Simulation summary

HfTaV4 (R-3m) by PET-MAD-S 1.6 (machine-learned potential) -> G_H 48.40 GPa, VRH-averaged elastic modulus E 129.7 GPa, c11 196.4 GPa, c12 99.59 GPa, c13 108.1 GPa, c33 193.3 GPa
AlVO4 (I-4m2), +1% biaxial strain in the (100) plane by PBEsol (remark: doubtful) -> m_h* (harmonic average over directions) 1.955 m_e
cuprite-type Ag2O by PBE (remark: without LO-TO splitting) -> top zone-centre optical mode 514 cm^-1 [lab value: highest zone-centre phonon 540 cm⁻¹ (powder, 300 K, far-infrared absorption)]
Ni4GeSi3 (R3, no. 146), (0001)-plane biaxial strain: -2.4% by r²SCAN -> atomic volume 11 Å³/atom
intermetallic FeIrPtNi (P2/m, no. 10), fixed FeCoPtNi cell by LDA -> electronic DOS in a window of about ±0.2 eV centered on the Fermi energy 1.281 states/eV per atom, mean magnitude of the group velocity on the Fermi surface 3.170 10⁵ m/s, near-E_F spin polarization -6.14 %, max. atomic spin moment m_s 2.041 μB
In2Ga3NAs4 (R3m, no. 160) by PBEsol -> D_calc 5.634 g/cm³, mean nearest-neighbor separation 2.341 angstrom, cell parameter a 3.966 angstrom, lattice constant c 48.86 angstrom, mean bond length between the N site and its 4 nearest neighbours 2.250 angstrom
CoSe (P63/mmc) by PBEsol -> electronic DOS in a window of about ±0.2 eV centered on the Fermi energy 0.932 states/eV per atom, mean magnitude of the group velocity on the Fermi surface 3.557 10⁵ m/s
MgSiP2 (Pna21) by PBE -> atomic volume 21 Å³/atom [lab value: MgSiP2 (I-42d): volume 20.65 Å³/atom (diffraction)]